First-principles data

formula	symmetry	case	method	remark	result	experimental value
Hf2CaPbO6	#121	-	optB86b-vdW	-	computed band gap 3.4 eV	-
WZ InP	-	under uniaxial strain of +3% in the [0001] direction	Vashishta (force field)	-	volume 26 Å³ per atom	unstrained InP (F-43m): volume 25.03 Å³/atom (diffraction)
SnHfBiLiO6	#216	under an applied pressure of 9 GPa	PET-OMat-S (machine-learned potential)	-	volume 13 Å³ per atom	-
AlGaIn2N4	#8	biaxially strained by +1.6% in the (001) plane	PBEsol	-	longest distance from N to its first shell of neighbours 2.193 Å; strain normal to the (001) plane -1.420 %	-
LaNiO3	R-3c	-	AM05	-	volume 11 Å³ per atom	volume 11.25 Å³/atom (diffraction)
NiCu2Al	F-43m	-	EAM (force field)	-	volume 13 Å³ per atom	-
AlGaInAs3	#156	-	PBE	-	shear modulus (Hill average) 32.72 GPa; Young's modulus (Hill average) 82.39 GPa; elastic constant C11 105.3 GPa; elastic constant C12 36.02 GPa; elastic constant C13 28.61 GPa; elastic constant C33 115.5 GPa	-
Cu3Ca2Ba2HgO8	#123	biaxially strained by +0.5% in the (001) plane	PBE	doubtful: the average over energy may be far from the value at the Fermi level itself, and can even change the other way	density of states within about 0.4 eV of the Fermi level 0.155 states/eV per atom	-
RhNb	#123	-	MACE-MPA-0 (machine-learned potential)	-	shear modulus (Hill average) 73.96 GPa; Young's modulus (Hill average) 198.9 GPa; elastic constant C11 343.9 GPa; elastic constant C12 133.0 GPa; elastic constant C13 148.4 GPa; elastic constant C33 371.4 GPa	-
NbZr2CN2	#44	-	WC	doubtful: it includes the strain energy of another functional's geometry	energy of formation -1.4 eV per atom	-
Ni9Pt2Fe	#123	biaxially strained by +1% in the (110) plane	PBEsol	-	volume 11 Å³ per atom	-
Zr3Cu2Zn	Fd-3m	at 9 GPa	rSCAN	-	volume 16 Å³ per atom	-
FeVP2S6	#5	biaxially strained by -1% in the (001) plane	rVV10	-	computed band gap 0.4 eV	-
Ba2SrTi3O9	P4/mmm	-	MACE-MPA-0+D3(BJ) (machine-learned potential)	-	energy of formation -3.3 eV per atom	-
Sb4Se3Te3	#6	under uniaxial strain of -3% in the [100] direction	PBE+D3(BJ)	-	computed smallest direct gap 0.441 eV	-
KNbSe3	R3m	-	r2SCAN	-	computed smallest direct gap 0.844 eV	-